First-principles data

Formula & Space group & Case & Theory & Remark & Result & expt. \\
\hline
SbSc$_2$Se & #166 & - & DFT (PBEsol) & - & ρ × λ (directional average) 16.42 10⁻¹⁶ Ω m²; product of resistivity and electron mean free path in the ab plane 14.92 10⁻¹⁶ Ω m²; ρλ figure of merit for c-axis transport 20.55 10⁻¹⁶ Ω m²; VRH Poisson's ratio 0.258; polycrystalline longitudinal sound velocity 5.055 km s⁻¹; transverse sound velocity v$_t$ of the polycrystalline aggregate 2.887 km s⁻¹ & - \\
ClF$_5$Pb$_2$ & #107 & - & GW (G0W0@r²SCAN) & - & calculated min. direct gap 4.606 eV & - \\
Au$_4$RhRu$_3$ & #21 & - & DFT (r2SCAN) & - & DOS within ~0.4 eV of E$_F$ 1.134 states/eV per atom; G$_H$ 71.50 GPa; E$_{Hill}$ 194.4 GPa; frequency of the highest optical mode at Γ in the computed cell 206.9 cm⁻¹; E$_{mix}$ (ref. RhAu and RuAu, both I41/amd) 16.67 meV per atom; VRH Poisson's ratio 0.359 & - \\
CuIn4AlSe8 & P-42m & - & PBEsol+D3(BJ) & doubtful: it includes the strain energy of another functional's geometry & formation energy per atom -0.44 eV/atom & - \\
Mg3Pb2HgS6 & P3m1 & - & hybrid DFT (HSE06) & without LO-TO splitting & highest phonon wavenumber at q = 0 (without LO–TO splitting) 360 cm⁻¹ & - \\
CuNiP & P4/nmm & - & HISS & - & calculated energy gap 0.00 eV & - \\
GaV & #63 & +0.75% biaxial strain in the (001) plane & hybrid DFT (HSE06) & - & lowest ω$_{opt}$(Γ) (< 0 if imaginary) -98.14 cm⁻¹ & - \\
MgP & P-6m2 & - & DFT (PBEsol) & - & atomic volume 18.4 Å^3/atom & - \\
WCoAl5 & P4/mmm & - & HISS & - & calculated energy gap 0.00 eV & - \\
Cl$_4$HgK$_2$ & #12 & - & DFT (r2SCAN) & - & atomic volume 29.2 Å^3/atom & Cl4HgK2 (Pnma): volume 30.60 Å³/atom (diffraction) \\
spinel CdIn2O4 & Fd-3m & +1.2% biaxial strain in the (111) plane & MACE-MPA-0 (machine-learned potential) & - & atomic volume 14.7 Å^3/atom & unstrained CdIn2O4 (Fd-3m): volume 13.75 Å³/atom (diffraction) \\
CaZnGe & P63/mmc & - & hybrid DFT (HSE06) & - & calculated energy gap 0.00 eV & - \\